Calculated properties

Task: estimate the SCAN+rVV10 result for TiNiSi4 (P4/mmm) (+1.6% biaxial strain in the (100) plane).
Answer: cell volume per atom 14.7 A^3/atom

Q: What does PET-MAD-S 1.6 (machine-learned potential) give for gamma′-Co3Ta (+0.75% biaxial strain in the (001) plane)?
A: The strain energy is 1.563 meV/atom and the mean in-plane stress σ_∥ (positive = tensile) is 2.903 GPa.

Task: estimate the r2SCAN result for ordered Sn0.25Ge0.125Si0.625 (P-42m, no. 111) (+3% uniaxial strain along [110]).
Answer: avg. transverse strain ε_T -0.623 %

Q: What does LDA give for TlPtTa (F-43m, no. 216)?
A: The electron effective mass is 0.72 m_0.

Q: What does r2SCAN give for Co2C (Pnnm, no. 58) (-0.75% biaxial strain in the (001) plane)?
A: The cell volume per atom is 8.8 A^3/atom.
As measured, unstrained Co2C (Pnnm) has a volume of 9.38 Å³/atom (diffraction).

Task: estimate the PBEsol result for Rh2SrB2N (I4/mmm, no. 139) (at 10 GPa).
Answer: cell volume per atom 11.8 A^3/atom

Q: What does DSH give for ordered In0.5Al0.5N (R-3m, no. 166) (-0.8% biaxial strain in the (11-20) plane)?
A: The theoretical VBM–CBM gap is 3.24 eV.
Experimentally, In0.5Al0.5N (alloy, wurtzite, P63mc) has an optical gap of 2.56 eV (film, sputtered on sapphire, degenerate n-type 10^20-10^21 cm-3, Burstein-Moss shifted).

Q: What does PET-MAD-S 1.6+D3(BJ) (machine-learned potential) give for LaLi3P2 (P-3m1, no. 164)?
A: The cell volume per atom is 17.3 A^3/atom.

Q: What does MS-PBEl give for ordered Zr0.5Ti0.5O2 (I-4m2, no. 119)?
A: The ΔE_f is -3.22 eV atom⁻¹.
In experiments on ZrTiO4 (alloy, Pbcn), the formation enthalpy is -2024 kJ/mol (298 K, oxide-melt solution calorimetry).

Task: estimate the PET-MAD-S 1.6 (machine-learned potential) result for YRb3Cl6 (R-3, no. 148).
Answer: Voigt–Reuss–Hill shear modulus 4.58 GPa, VRH Young's modulus 12.38 GPa, elastic stiffness coefficient c11 26.95 GPa, elastic stiffness coefficient c12 14.00 GPa, elastic stiffness coefficient c13 8.48 GPa and elastic stiffness coefficient c33 15.88 GPa

Q: What does r2SCAN give for Pt2CuIn (I4/mmm)?
A: The density of states within about 0.2 eV of the Fermi energy is 0.268 states/eV per atom, the Fermi-surface average of v_F is 10.02 10⁵ m/s, the direction-averaged Drude plasma frequency is 7.086 eV, the ω_p (basal plane) is 6.373 eV, the free-carrier plasma energy in the c direction is 8.332 eV and the direction-averaged ρλ is 10.56 10⁻¹⁶ Ω m².

Task: estimate the LDA result for PdSe2 (P21/c) (-2% biaxial strain in the (001) plane).
Answer: strain energy 13.35 meV/atom and mean in-plane stress σ_∥ (positive = tensile) -1.851 GPa

Q: What does HSE06 give for RuTiHf2N4 (P2/m, no. 10)?
A: The density of states within about 0.2 eV of the Fermi energy is 0.388 states/eV per atom.

Task: estimate the HSE06 result for PtRu2Sc3 (P4/mmm, no. 123).
Answer: theoretical VBM–CBM gap 0.00 eV

Q: What does BEEF-vdW give for Nb2TiC2 (Immm, no. 71)?
A: The cell volume per atom is 12.9 A^3/atom.

Q: What does r2SCAN+D3(BJ) give for InSe (C2/m, no. 12) (remark: doubtful: it relaxed to a cell whose proportions differ from the given one's by over 8%)?
A: The wavenumber of the lowest-lying optical phonon at the Brillouin zone centre (negative if imaginary) is 62.03 1/cm.

Task: estimate the HSE06 result for Zr2PdAl3 (R-3m) (-1.5% uniaxial strain along [1-100]).
Answer: cell volume per atom 17.1 A^3/atom

Task: estimate the HISS result for Ga3BN2P2 (P-4m2, no. 115) (on the lattice of Al3BN2P2).
Answer: theoretical VBM–CBM gap 1.70 eV

Q: What does PBE0 give for ZrK2Cl2I4 (C2/m, no. 12) (remark: without LO-TO splitting)?
A: The highest Γ-point phonon frequency is 314 1/cm.

Q: What does r2SCAN give for PdSnF6 (R-3) (+1.5% biaxial strain in the (0001) plane, other dimensions held)?
A: The density of states within about 0.2 eV of the Fermi energy is 0.847 states/eV per atom, the strain energy is 0.266 meV/atom and the mean in-plane stress σ_∥ (positive = tensile) is 0.282 GPa.

Q: What does r2SCAN+D3(BJ)-ATM give for Na2H2Cl3F (Pm, no. 6) (remark: doubtful: the cell and its end members may not have kept one structure)?
A: The energy of mixing ΔE_mix (reference states: NaHF2 and NaHCl2, both in space group Pnnm) is 21.62 meV/atom.

Q: What does r2SCAN give for LaSc2O4I (P4/mmm)?
A: The calculated density is 5.053 g/cm^3, the mean nearest-neighbour (NN) spacing is 2.309 Å, the unit-cell edge length a is 3.864 Å, the c-axis lattice parameter is 9.236 Å and the average distance from the Sc site to its 4 nearest neighbors is 2.067 Å.

Task: estimate the PBEsol result for SbAu3 (Pmmn) (remark: without LO-TO splitting).
Answer: highest Γ-point phonon frequency 141 1/cm

Task: estimate the HSE06 result for PbBaF6 (R-3m, no. 166) (on the lattice of BaMoF6).
Answer: theoretical VBM–CBM gap 5.48 eV

Q: What does r2SCAN+D3(BJ) give for Ag2BaSiSeS3 (Cm, no. 8)?
A: The ΔE_f is -1.07 eV atom⁻¹.

Q: What does rSCAN give for La2CoNiSe6 (R-3)?
A: The cell volume per atom is 21.5 A^3/atom.

Q: What does r2SCAN+rVV10 give for InZnY10 (I4/mmm, no. 139)?
A: The theoretical VBM–CBM gap is 0.00 eV.

Task: estimate the MACE-MPA-0 (machine-learned potential) result for Sr2SeH2 (I4/mmm, no. 139).
Answer: wavenumber of the lowest-lying optical phonon at the Brillouin zone centre (negative if imaginary) 87.44 1/cm

Task: estimate the PBEsol result for ZnMgGeSe4 (I-4, no. 82).
Answer: calculated density 4.666 g/cm^3, mean nearest-neighbour (NN) spacing 2.423 Å, unit-cell edge length a 5.618 Å, c-axis lattice parameter 10.79 Å and average bond length from Se to its 3 closest atoms 2.477 Å

Q: What does r2SCAN give for ordered Zn0.5Hg0.5Te (P3m1, no. 156) (+3% biaxial strain in the (11-20) plane)?
A: The lattice strain perpendicular to the (11-20) planes is -2.378 %.

Task: estimate the PET-OMat-S (machine-learned potential) result for Ag2Ti (Cmmm, no. 65).
Answer: wavenumber of the lowest-lying optical phonon at the Brillouin zone centre (negative if imaginary) 84.19 1/cm

Task: estimate the PET-OMAD-S (machine-learned potential) result for TiNi2 (Fd-3m) (remark: without LO-TO splitting).
Answer: highest Γ-point phonon frequency 416 1/cm